DFT results

formula	space group	system	theory	remark	result	experiment
LiYRhAs	F-43m, cubic	-	PBEsol+DMFT	-	largest lasting magnetic moment of any d shell in the paramagnetic regime 0.000 Bohr magnetons; largest instantaneous d-shell moment m_inst 1.146 Bohr magnetons	-
MgY2SiO6	I4/m	-	r2SCAN	-	formation energy from the elements -3.41 eV per atom	-
CdI2-type SiS2	P-3m1	at 1.5 GPa	HSE06+D3(BJ)	-	calculated E_g 2.22 eV	-
TiIr	Pm-3m	-	MACE-MPA-0 (machine-learned potential)	-	formation energy from the elements -0.78 eV per atom	-
Sr3Ga2As4	C2/m	-	HSE06	doubtful	calculated minimum direct band gap 0.610 eV	-
CuNbO3	C2/m, monoclinic	(001)-plane biaxial strain: +2%	r2SCAN	-	lowest zone-centre optic mode frequency (negative when imaginary) 34.65 1/cm	-
CaAg2Sn	P4/mmm, tetragonal	-	HSE06	doubtful	mean carrier speed at the Fermi energy 9.914 10⁵ m/s	-
B3 magnesium telluride	-	uniaxially strained by +2.4% along [001]	PBEsol	-	energy relative to the unstrained structure 1.252 meV/atom; stress along the uniaxial loading direction (positive for tension) 0.523 GPa	-
NbAl	Fd-3m, cubic	-	HSE12	doubtful	mean carrier speed at the Fermi energy 6.844 10⁵ m/s	-
Sr2MgAlIn2	Cm, monoclinic	-	PBEsol	-	DOS within ~0.2 eV of E_F 0.428 states/eV per atom	-
HfTaNb	I4mm	-	HSE06	-	calculated E_g 0.00 eV	-
CaPdCu	Imma, orthorhombic	-	rev-vdW-DF2	-	DOS within ~0.2 eV of E_F 0.305 states/eV per atom	-
Pt3Ag	C2/m, monoclinic	-	HSE06	-	DOS within ~0.4 eV of E_F 0.724 states/eV per atom	-
ZnS	P63mc	+2% biaxial strain in the (0001) plane	r2SCAN	-	lowest zone-centre optic mode frequency (negative when imaginary) 18.19 1/cm; direction-averaged optical dielectric constant 5.433; isotropically averaged refractive index n(λ → ∞) 2.331; optical anisotropy Δn (n_e − n_o) -0.029	unstrained ZnS (F-43m): refractive index 2.364 (at 600 nm, minimum deviation in a prism); unstrained ZnS (phase not stated): electronic permittivity 5.13 (single crystal, square of refractive index extrapolated to long wavelength, prism refraction); unstrained ZnS (wurtzite, P63mc): size of the birefringence 0.004 (single crystal, at 1400 nm)
Ti2VSi3	Amm2, orthorhombic	(100)-plane biaxial strain: -0.8%	PBEsol	-	DOS within ~0.2 eV of E_F 0.623 states/eV per atom; energy relative to the unstrained structure 0.968 meV/atom; average in-plane stress (tensile positive) -1.631 GPa	-
PdNiTe4	P2/m	-	PBEsol+DMFT	-	largest lasting magnetic moment of any d shell in the paramagnetic regime 0.068 Bohr magnetons; largest instantaneous d-shell moment m_inst 1.012 Bohr magnetons; m*/m_band 1.091	-
TlGaPAs	R3m	-	PBEsol+D3(BJ)	-	calculated E_g 0.00 eV	-
Pd2P	Fm-3m, cubic	-	PBEsol	without LO-TO splitting	highest-frequency Γ mode without LO–TO splitting 279 1/cm	-
Cs2Pb2I2Cl3Br	Amm2	+5.4% shear strain between [100] and [001]	LDA	-	energy relative to the unstrained structure 0.659 meV/atom; shear stress 0.161 GPa	-
Hg3MgS2Se2	Cmm2, orthorhombic	-	r2SCAN	-	formation energy from the elements -0.56 eV per atom	-
ScPdCu	I4mm, tetragonal	-	HSE06	-	DOS within ~0.2 eV of E_F 0.482 states/eV per atom; mean carrier speed at the Fermi energy 5.170 10⁵ m/s	-
AlB4N5	I-4m2	-2% uniaxial strain along [110]	LDA	-	calculated minimum direct band gap 3.717 eV	-
Ti2MoS5Se	Cm, monoclinic	-	LDA	-	DOS within ~0.2 eV of E_F 0.552 states/eV per atom	-
Na2SICl3Br2	Fmm2, orthorhombic	-	r2SCAN+SOC	doubtful: it includes the strain energy of another functional's geometry	formation energy from the elements -0.85 eV per atom	-
chlorine azide	Cmc2_1, orthorhombic	at p = 4 GPa	PET-OMAD-S+D3(BJ) (machine-learned potential)	-	volume 13.1 Å³/atom	-
Sc3In2N5	Immm, orthorhombic	-	r2SCAN	-	v_t (polycrystal) 4.594 km s⁻¹; Debye temperature derived from elastic moduli 663.1 K	-
Ti4Ni4In2BiSb	I-4, tetragonal	-	WC	-	volume 17.3 Å³/atom	-
MgZnCd2S2Se2	Pm, monoclinic	-	SCAN+rVV10	-	direction-averaged hole mass m_h (harmonic mean) 0.384 mₑ; mixing enthalpy with respect to Pm MgCd3S2Se2 and Pm MgZn3S2Se2 13.72 meV/atom	-
tetragonal BaTiO3	P4mm	-2.4% biaxial strain in the (110) plane, other dimensions held	r2SCAN	doubtful: two programs disagree under PBEsol	min. Ti–1NN distance 1.855 Å; d_max from Ti to its first coordination shell 2.159 Å	-
MgCd4S5	R3m, rhombohedral	(11-20)-plane biaxial strain: -2.4%	HSE06	-	lattice constant a 4.083 Å; length of lattice vector c 49.36 Å; crystallographic density D_x 4.332 g/cc; mean nearest-neighbour distance 2.493 Å; min. Cd–1NN distance 2.517 Å; d_max from Cd to its first coordination shell 2.529 Å	-
ZnRuGa	Cmcm, orthorhombic	-	MACE-MPA-0 (machine-learned potential)	-	formation energy from the elements -0.18 eV per atom	-
Ni2In-type MnCoGe	-	uniaxially strained by -1.5% along [11-20]	PBEsol+DMFT	-	largest lasting magnetic moment of any d shell in the paramagnetic regime 3.119 Bohr magnetons; largest instantaneous d-shell moment m_inst 3.365 Bohr magnetons	-